Calculated properties

defect chalcopyrite CdGa2Se4 was studied in PBE0@PBE, where its theoretical smallest valence-to-conduction band gap at the same k-point equals 2.969 eV. In experiments on it, the smallest direct gap is 2.32 eV (thiogallate, 300 K, allowed transition, optical).
YNi2B2C (I4/mmm) was studied in PBEsol, where its D(E) averaged from about 0.2 eV below to about 0.2 eV above EF equals 0.468 states/eV per atom, its VRH shear modulus G equals 78.79 GPa, its E_Hill equals 208.8 GPa, its C11 equals 302.7 GPa, its C12 equals 149.1 GPa and its C13 equals 151.3 GPa. Measurements on YNi2B2C (I4/mmm) find a C11 of 294 GPa (single crystal, 300 K, resonant ultrasound spectroscopy), a C12 of 157 GPa (300 K, ultrasound) and a C13 of 125 GPa (300 K, ultrasound).
Within PBEsol, B3 ZnO (at 8 GPa) is found to have an a of 4.485 angstrom, a mass density of 5.992 g/cm3, a mean nearest-neighbour (NN) spacing of 1.942 angstrom, a shortest center-to-vertex distance in the Zn coordination polyhedron of 1.942 angstrom, a first-shell Zn bond distance (max.) of 1.942 angstrom and a ΔV/V of -4.784 %. Experimentally, ZnO (phase not stated) at ambient pressure has a density of 5606 kg/m³ (hexagonal). Experimentally, ZnO (zinc-blende, F-43m) at ambient pressure has a = 4.47 Å.
HfCu2In (Fm-3m) was studied in PBEsol, where its V/N equals 16 Å³ per atom.